Simulation summary

When holes in ZrOSe in P213 is calculated with r²SCAN with spin–orbit coupling, the maximum power factor per unit relaxation time (PF/τ) at 300 K is 6.4 ×10¹⁰ W/(m K² s), the maximum power factor per unit relaxation time (PF/τ) at 600 K is 17 ×10¹⁰ W/(m K² s) and the maximum power factor per unit relaxation time (PF/τ) at 900 K is 30 ×10¹⁰ W/(m K² s).
We ran HSE06 with spin–orbit coupling on electrons in Cu3AsO4 in I-42m and found that its Seebeck coefficient α for a doping density of 1e+18/cm³ at 900 K is -200 uV/K, its Seebeck coefficient α for a doping density of 1e+19/cm³ at 900 K is -196 uV/K and its Seebeck coefficient α for a doping density of 1e+20/cm³ at 900 K is -122 uV/K.
When calcium magnesium metasilicate in C2/c, no. 15 is calculated with DFT-r2SCAN, the ε_s is 6.6. Experimentally, CaMgSi2O6 (C2/c) has a static permittivity of 8.6 (diopside, at 1 MHz).
We ran HSE06 with spin–orbit coupling on holes in HfZrO4 in P-4m2 and found that its Seebeck coefficient α for a doping density of 1e+18/cm³ at 600 K is 860 uV/K, its Seebeck coefficient α for a doping density of 1e+19/cm³ at 600 K is 662 uV/K, its Seebeck coefficient α for a doping density of 1e+20/cm³ at 600 K is 464 uV/K and its Seebeck coefficient α for a doping density of 1e+21/cm³ at 600 K is 270 uV/K.
When L12 PdCu3 in Pm-3m, no. 221 (T/K = 600) is calculated with DFT-r2SCAN, the heat-carrier mean free path (median) is 3.4 nm, the median group velocity of heat-carrying phonons is 2.5 km/s and the median τ of heat-carrying phonons is 1.4 ps.
When andradite (Ca3Fe2Si3O12) is calculated with r²SCAN+U, the max. phonon frequency is 993 cm^-1, the mean vibrational frequency is 440 cm^-1, the Debye temperature from the mean lattice vibrational frequency is 845 K, the largest frequency gap in the phonon band structure is 192 cm^-1, the zero-point energy correction is 81.9 meV atom⁻¹ and the heat capacity per unit mass at constant volume and 298 K is 0.680 kJ/(kg K). When it is measured, the Debye temperature is 721 K (from elastic constants, measured elastic constants).
We ran DFT-HSE06 on Ba6Mn5O16 in Cmce, no. 64 and found that its electronic dielectric constant is 4.63, its n is 2.15, its Δn is 0.177, its reflectance R (hν < E_g) is 0.134 and its electronic contribution to the polarizability is 49.4 Å³ per formula unit.
We ran DFT-r2SCAN on strontium scandate in Cmcm, no. 63 (T/K = 300) and found that its phonon thermal conductivity (κ_ph) is 8.7 W/(m·K), its κ_L (isotopically pure) is 8.7 W/(m·K), its lattice contribution to the thermal conductivity with 100 nm grains is 5.9 W/(m·K), its lattice thermal diffusivity is 3.3 mm²/s, its isochoric volumetric heat capacity is 2.63 MJ/(m³ K) and its heat-capacity-weighted anharmonic linewidth-to-frequency ratio in percent is 1.9.
We ran HSE06 with spin–orbit coupling on electrons in BaCu2SnSeS3 in P1 and found that its Seebeck coefficient α for a doping density of 1e+18/cm³ at 600 K is -445 uV/K, its Seebeck coefficient α for a doping density of 1e+19/cm³ at 600 K is -252 uV/K, its Seebeck coefficient α for a doping density of 1e+20/cm³ at 600 K is -101 uV/K and its Seebeck coefficient α for a doping density of 1e+21/cm³ at 600 K is -48 uV/K.
When Cr2(PO4)Br in P21/c is calculated with r²SCAN+U and HSE06, the wavenumber of the highest-lying longitudinal polar phonon is 1222 cm^-1.
When hole transport in BaLaAgTe2Se in Cmcm, no. 63 is calculated with r²SCAN with spin–orbit coupling, the Seebeck coefficient α for a doping density of 1e+18/cm³ at 900 K is 646 uV/K, the Seebeck coefficient α for a doping density of 1e+19/cm³ at 900 K is 452 uV/K, the Seebeck coefficient α for a doping density of 1e+20/cm³ at 900 K is 260 uV/K and the Seebeck coefficient α for a doping density of 1e+21/cm³ at 900 K is 101 uV/K.
When KLaSiS4 in P21 is calculated with r²SCAN+rVV10 and r²SCAN, the 11 component of the elastic stiffness tensor in Voigt notation is 59.3 GPa, the 12 component of the elastic stiffness tensor in Voigt notation is 13.3 GPa, the 13 component of the elastic stiffness tensor in Voigt notation is 16.3 GPa, the 22 component of the elastic stiffness tensor in Voigt notation is 51.1 GPa, the 23 component of the elastic stiffness tensor in Voigt notation is 10.1 GPa and the 33 component of the elastic stiffness tensor in Voigt notation is 40.9 GPa.
When Ba5Se4S in Immm (at 600 K) is calculated with r²SCAN+rVV10, the phonon thermal conductivity (κ_ph) is 2.7 W/(m·K), the κ_L (isotopically pure) is 2.7 W/(m·K), the lattice contribution to the thermal conductivity with 100 nm grains is 2.0 W/(m·K), the lattice thermal diffusivity is 2.3 mm²/s, the isochoric volumetric heat capacity is 1.16 MJ/(m³ K) and the heat-capacity-weighted anharmonic linewidth-to-frequency ratio in percent is 3.7.
When LaPtGe in I4_1md, no. 109 is calculated with DFT-r2SCAN, the mean coefficient of linear thermal expansion at 100 K is 7.6 ppm/°C, the mean coefficient of linear thermal expansion at 200 K is 9.2 ppm/°C, the mean coefficient of linear thermal expansion at 300 K is 9.6 ppm/°C, the mean coefficient of linear thermal expansion at 400 K is 9.8 ppm/°C, the mean coefficient of linear thermal expansion at 500 K is 9.9 ppm/°C and the mean coefficient of linear thermal expansion at 700 K is 10.0 ppm/°C.
We ran HSE06 with spin–orbit coupling on conduction electrons in C5H8LiNO4 in P1, no. 1 (remark: The electrons are so heavy that they may hop rather than move in bands, which the calculation assumes) and found that its Seebeck coefficient α for a doping density of 1e+18/cm³ at 900 K is -783 uV/K, its Seebeck coefficient α for a doping density of 1e+19/cm³ at 900 K is -585 uV/K, its Seebeck coefficient α for a doping density of 1e+20/cm³ at 900 K is -387 uV/K and its Seebeck coefficient α for a doping density of 1e+21/cm³ at 900 K is -188 uV/K.
We ran r²SCAN+rVV10 and r²SCAN on antifluorite rubidium oxide in Fm-3m, no. 225 and found that its Fröhlich coupling constant α for electrons is 2.19, its E_b (electron polaron) is 88 meV, its electron polaron effective mass is 0.55 m_0, its hole Fröhlich coupling constant is 7.01 and its mean polar LO phonon energy is 39 meV.
We ran DFT-r2SCAN on CaZnSn in P6_3mc, no. 186 and found that its ∂P_a/∂T at constant strain at 300 K is 2.5 MPa/K, its thermal pressure coefficient along the b axis at 300 K is 2.5 MPa/K and its c-axis thermal pressure coefficient at 300 K is 3.1 MPa/K.
When BABF in P-62c, no. 190 is calculated with DFT-r2SCAN, the minimum B–O interatomic distance is 1.37 Å, the minimum Al–O interatomic distance is 1.79 Å, the minimum Al–F interatomic distance is 1.84 Å and the minimum Ba–F interatomic distance is 2.87 Å.
We ran HSE06 with spin–orbit coupling on conduction electrons in HgCd3Te4 in P-4m2, no. 115 and found that its maximum power factor per unit relaxation time (PF/τ) at 300 K is 1.0 ×10¹⁰ W/(m K² s), its maximum power factor per unit relaxation time (PF/τ) at 600 K is 2.8 ×10¹⁰ W/(m K² s) and its maximum power factor per unit relaxation time (PF/τ) at 900 K is 5.1 ×10¹⁰ W/(m K² s).
We ran DFT-r2SCAN on Li2IrSi3 in P6_3/mmc, no. 194 and found that its plasma frequency along the a axis is 4.0 eV and its ω_p (E ∥ c) is 4.7 eV.
We ran DFT-r2SCAN on BaZn(CO3)F2 in P6_3/m, no. 176 and found that its ε_s is 10.4.
We ran r²SCAN+rVV10 on Ba2SnBiAs in P2_1/m, no. 11 (T/K = 300) and found that its phonon frequency below which 50% of the heat is carried is 20 cm^-1 and its phonon frequency below which 90% of the heat is carried is 81 cm^-1.
When Cs2RbYF6 in Fm-3m is calculated with DFT-r2SCAN (remark: has imaginary modes), the electronic dielectric constant is 2.12, the n is 1.45, the Δn is 0.000, the reflectance R (hν < E_g) is 0.034, the electronic contribution to the polarizability is 14.6 Å³ per formula unit and the wavenumber of the highest-lying longitudinal polar phonon is 468 cm^-1.
We ran PBEsol with spin–orbit coupling on YAu in Cmcm, no. 63 and found that its electron-phonon coupling parameter λ_ep is 0.34, its percentage of the electron-phonon coupling constant λ from the three lowest branches is 38 %, its superconducting transition temperature is 0.00 K, its anisotropic superconducting transition temperature is 0.00 K, its renormalized Sommerfeld coefficient γ_0(1 + λ_ep) is 4.2 mJ/(K² mol of formula units) and its spin-summed density of states at the Fermi energy is 0.67 per eV per atom.
When hole transport in KBe2B3O7 in C2/c, no. 15 is calculated with r²SCAN with spin–orbit coupling, the Seebeck coefficient α for a doping density of 1e+18/cm³ at 900 K is 835 uV/K, the Seebeck coefficient α for a doping density of 1e+19/cm³ at 900 K is 637 uV/K, the Seebeck coefficient α for a doping density of 1e+20/cm³ at 900 K is 439 uV/K and the Seebeck coefficient α for a doping density of 1e+21/cm³ at 900 K is 242 uV/K.
We ran r²SCAN+U on Ni2FePdO6 in R3, no. 146 (remark: without LO-TO splitting) and found that its highest phonon wavenumber at q = 0 (without LO–TO splitting) is 589 cm^-1.
When AgPdF6 in Cc, no. 9 is calculated with DFT-r2SCAN (remark: without LO-TO splitting), the highest phonon wavenumber at q = 0 (without LO–TO splitting) is 620 cm^-1.
When Cu2SiSe2S in Cmc2_1, no. 36 is calculated with DFT-r2SCAN (remark: without LO-TO splitting), the highest phonon wavenumber at q = 0 (without LO–TO splitting) is 441 cm^-1.
When SiTeS in P2_1/c, no. 14 (T/K = 600) is calculated with r²SCAN+rVV10, the third-order anharmonic force in classically sampled thermal configurations as a percent of the harmonic force is 23, the four-phonon share of heat-carrying phonon scattering in per cent is 26 and the percentage of κ_lat carried by phonon coherences is 12.
We ran DFT-r2SCAN on strontium fluoride in P-62m, no. 189 and found that its vibrational contribution to the free energy at 50 K is 39 meV atom⁻¹, its vibrational contribution to the free energy at 100 K is 37 meV atom⁻¹, its vibrational contribution to the free energy at 200 K is 22 meV atom⁻¹, its vibrational contribution to the free energy at 298 K is -2 meV atom⁻¹, its vibrational contribution to the free energy at 600 K is -119 meV atom⁻¹ and its vibrational contribution to the free energy at 1000 K is -332 meV atom⁻¹.
We ran HSE06 with spin–orbit coupling on hole transport in AgCuAl2O4 in P-6m2, no. 187 and found that its Seebeck coefficient α for a doping density of 1e+18/cm³ at 600 K is 824 uV/K, its Seebeck coefficient α for a doping density of 1e+19/cm³ at 600 K is 626 uV/K, its Seebeck coefficient α for a doping density of 1e+20/cm³ at 600 K is 427 uV/K and its Seebeck coefficient α for a doping density of 1e+21/cm³ at 600 K is 226 uV/K.
We ran DFT-PBEsol on Ta3Si in P42/n and found that its maximum phonon energy is 53 meV.